crystal & space group & case & theory & remark & calculated smallest valence-to-conduction band gap at the same k-point [eV] & experiment \\
\hline
SbSBr & Pnma, #62 & biaxially strained by +1.5% in the (001) plane & PBE+D3(BJ) & - & 1.785 & unstrained SbSBr (Pnma): optical gap 2.2 eV (approximate, light absorption) \\
indium gallium phosphide InGaP2 & P3m1, #156 & biaxially strained by -1.2% in the (0001) plane & HSE06@PBE & - & 1.508 & unstrained InGaP2 (alloy, F-43m): band gap 1.9 eV (295 K) \\
Zn4S3Se & P3m1, #156 & biaxially strained by +1% in the (0001) plane & GLLB-SC & - & 2.903 & - \\
Pb2SSe & R-3m & - & HSE06 & - & 0.941 & PbS0.5Se0.5 (alloy, Fm-3m): band gap 0.33 eV (300 K) \\
SrIn2TiO6 & R32 & on the lattice of SrLa2TiO6 & LAK & - & 1.642 & - \\
cubic GeTe & Fm-3m, #225 & - & PBEsol0 & doubtful: the step to a band edge, which was taken from another method's bands, may not hold here & 1.029 & - \\
lutetium gallium oxide LuGaO3 & P63/mmc, #194 & - & PBE0@PBE & - & 5.028 & - \\
scandium zinc aluminum oxide ScZnAlO4 & R3m, #160 & - & SCAN & - & 3.750 & - \\